[r2SCAN+U] KCoCrF6 (space group P-1): cell volume per atom = 15.3 Å³/atom
[DFT (r2SCAN)] Cs2RuP4O13 (space group P-1): formation energy from the elements = -2.21 eV/atom
[r2SCAN+rVV10 shifted to the HSE06 gap] Sc2GeSe4 (space group Fd-3m): direct absorption coefficient at 589 nm = 25 per μm, ideal PCE at 0.5 μm absorber thickness (direct transitions only) = 31.5 %
[r2SCAN+U+rVV10] TlAgMn2Br8 (space group P-3): calculated VBM–CBM gap = 0.00 eV
[hybrid DFT (HSE06)] TlAuPuSe3 (space group Cmcm): calculated VBM–CBM gap = 0.21 eV
[DFT (r2SCAN)] Gd3Ir (space group Pnma): net magnetization = 2.39 T, DOS spin polarization at EF = 20 %
[hybrid DFT (HSE06)] Cs6HgBr5 (space group C2/m): calculated lowest direct bandgap = 0.66 eV, calculated band gap including spin-orbit coupling = 0.71 eV
[DFT (r2SCAN)] RbPdH3 (space group P6_3/mmc): unscreened Drude plasma energy = 3.41 eV, minimum unscreened plasma energy over polarizations = 0.60 eV, position of the lowest plasmon resonance = 3.50 eV, width Δ(ħω) of the transparency band above the plasmon = 1.61 eV, −Re(ε)/Im(ε) at a wavelength of 633 nm = 0.43, solar absorptance of an opaque sample = 62 %
[DFT (r2SCAN)] VPt9In2 (space group P4/mmm): maximum local spin magnetic moment μ_spin within a sphere = 1.31 μB
[r2SCAN+rVV10] C6H6O4 (space group P2_1/m): cell volume per atom = 8.9 Å³/atom; vs measured: volume 9.47 Å³/atom (293 K, diffraction)
[DFT (r2SCAN)] Li3CeNp2S6 (space group C2/m): electron DOS mass mde = 0.64 m_e, conduction band effective density of states Nc at 300 K = 1.3e+19 cm⁻³, separation between the lowest conduction band and the next one of the same spin = 0.43 eV, energy of the opposite-spin conduction band minimum above the CBM = 0.49 eV, hole DOS mass mdh = 20 m_e, effective density of states for holes at T = 300 K = 2.2e+21 cm⁻³
[DFT (r2SCAN)] LiGaW2O8 (space group P2/c): modulus of the gallium nuclear quadrupole coupling e²Qq/h = 9.19 MHz, highest NQR transition frequency for Ga = 5.06 MHz, electric field gradient (EFG) Vzz at tungsten nuclei = 19.9 ×10²¹ V/m², quadrupole asymmetry parameter for tungsten = 0.72
[DFT (r2SCAN)] B2 HfRu: ratio of absorption cross-section to particle volume for a small sphere suspended in water at wavelengths of 400 to 700 nm = 11 μm²/μm³, ratio of absorption cross-section to particle volume for a small sphere suspended in water at wavelengths of 700 to 1350 nm = 4.6 μm²/μm³
[DFT (r2SCAN)] SrAg3In9 (space group C2/m): absorptive part of the interband relative permittivity at 0.5 eV = 139, absorptive part of the interband relative permittivity at 0.75 eV = 93, absorptive part of the interband relative permittivity at 1 eV = 73, absorptive part of the interband relative permittivity at 1.25 eV = 49, absorptive part of the interband relative permittivity at 1.5 eV = 34, absorptive part of the interband relative permittivity at 2 eV = 23
[DFT (r2SCAN)] ZrPS (space group Immm): electric field gradient (EFG) Vzz at zirconium nuclei = -1.90 ×10²¹ V/m², quadrupole asymmetry parameter for zirconium = 0.32, modulus of the zirconium nuclear quadrupole coupling e²Qq/h = 8.07 MHz, highest NQR transition frequency for Zr = 2.38 MHz, electric field gradient (EFG) Vzz at phosphorus nuclei = 7.88 ×10²¹ V/m², quadrupole asymmetry parameter for phosphorus = 0.44
[DFT (r2SCAN)] Cr4RuRh (space group F-43m): mean Bader charge on chromium atoms = 0.36 e, mean Bader charge on ruthenium atoms = -0.65 e, mean Bader charge on rhodium atoms = -0.79 e
[DFT (r2SCAN)] KLiCd3O4 (space group Cm): formation energy from the elements = -1.39 eV/atom
[DFT (r2SCAN)] Ca2Pd3Sn (space group R-3m): absorptive part of the interband relative permittivity at 3 eV = 6.6, absorptive part of the interband relative permittivity at 5 eV = 6.7
[DFT (r2SCAN)] ZrAgAuZn (space group F-43m): ε1 at 633 nm = -0.54, ε2 at 633 nm = 13
[r2SCAN+U] Fr2KCrF6 (space group Fm-3m): average Bader volume per Fr atom = 36.6 Å³, average Bader volume per K atom = 18.3 Å³, average Bader volume per Cr atom = 7.5 Å³, average Bader volume per F atom = 14.9 Å³
[DFT (r2SCAN)] Cr3MnAs4 (space group P2/m): formation energy from the elements = -0.42 eV/atom
[r2SCAN+rVV10] C16H6CuN8 (space group P-1): K0 = 13 GPa
[DFT (r2SCAN)] BaAg2Al6 (space group P4/mmm): average Bader volume per Ba atom = 27.1 Å³, average Bader volume per Ag atom = 27.9 Å³, average Bader volume per Al atom = 16.9 Å³
[r2SCAN+rVV10] Fr2GaAlSe4 (space group C2): cell volume per atom = 34.5 Å³/atom